Simulation summary

Mg2TiSiO6 (No. 146) by DFT (PBE) → formation enthalpy -2.75 eV/atom
La3ScO6 (No. 6) by DFT (r2SCAN) → formation enthalpy -3.76 eV/atom
BaAl2SnO6 (No. 121) by DFT (PBEsol) → formation enthalpy -2.46 eV/atom
CaCu5-type ThNi5 by optB86b-vdW (remark: doubtful: it includes the strain energy of another functional's geometry) → formation enthalpy -0.42 eV/atom [measured: formation enthalpy = -209 kJ/mol (give or take 0.02, by direct synthesis calorimetry)]
Ruddlesden-Popper Sr2MnO4 by DFT (r2SCAN) (remark: not the ground state; doubtful: it includes the strain energy of another functional's geometry) → formation enthalpy -2.77 eV/atom
BaHfV2O7 (No. 74) by DFT (PBEsol) → formation enthalpy -2.72 eV/atom
HfTaNbSi3 (No. 107) by SevenNet-l3i5 (machine-learned potential) → formation enthalpy -0.37 eV/atom
CsMnCl3 (R3m) by DFT (r2SCAN) (remark: doubtful: it includes the strain energy of another functional's geometry) → formation enthalpy -1.94 eV/atom [measured: CsMnCl3 (CsMnCl3-I, rhombohedral, R-3m): formation enthalpy = -1.984 eV/atom (298 K, solution calorimetry)]
CuPb3Se2Te2 (Pm) by DFT (r2SCAN) → formation enthalpy -0.37 eV/atom
CsFeTe2O6 (No. 186) by PBE+U → formation enthalpy -1.67 eV/atom
NaYZr2O6 (No. 38) by WC (remark: doubtful: it includes the strain energy of another functional's geometry) → formation enthalpy -3.16 eV/atom
LaYLu2O6 (P-3m1) by SevenNet-0 (machine-learned potential) → formation enthalpy -3.59 eV/atom
Sn2GePb2 (R3m) by DFT (PBE) → formation enthalpy 0.16 eV/atom
ZrNbW2N4 (No. 25) by LAK (remark: doubtful: it includes the strain energy of another functional's geometry) → formation enthalpy -0.78 eV/atom
Mg2SiGeO6 (No. 8) by DFT (r2SCAN) → formation enthalpy -2.72 eV/atom
NbPBr (No. 187) by DFT (LDA) → formation enthalpy -0.60 eV/atom
Sr2ScBiO6 (P4/mmm) by MACE-MPA-0 (machine-learned potential) → formation enthalpy -2.49 eV/atom
RuCo (No. 221) by WC → formation enthalpy 0.35 eV/atom
SiC (P-6m2) by DFT (PBEsol) (remark: doubtful: it includes the strain energy of another functional's geometry) → formation enthalpy 0.29 eV/atom [measured: SiC (phase not stated): formation enthalpy = -65.3 kJ/mol (298 K)]
Ba2FeMoSe6 (No. 87) by AM05 (remark: doubtful: it includes the strain energy of another functional's geometry) → formation enthalpy -0.93 eV/atom
FePO4 (Cmcm) by revTPSS (remark: doubtful: it includes the strain energy of another functional's geometry) → formation enthalpy -1.75 eV/atom [measured: FePO4 (phase not stated): formation enthalpy = -299.6 kcal/mol (298 K)]
SnGeSe2, sheet by MACE-MPA-0 (machine-learned potential) (remark: doubtful: it includes the strain energy of another functional's geometry) → formation enthalpy -0.31 eV/atom
InGaAl6N8 (Pm) by DFT (PBEsol) → formation enthalpy -1.18 eV/atom
InSb3Se2Te4, 2D sheet by DFT (LDA) (remark: doubtful: it includes the strain energy of another functional's geometry) → formation enthalpy -0.15 eV/atom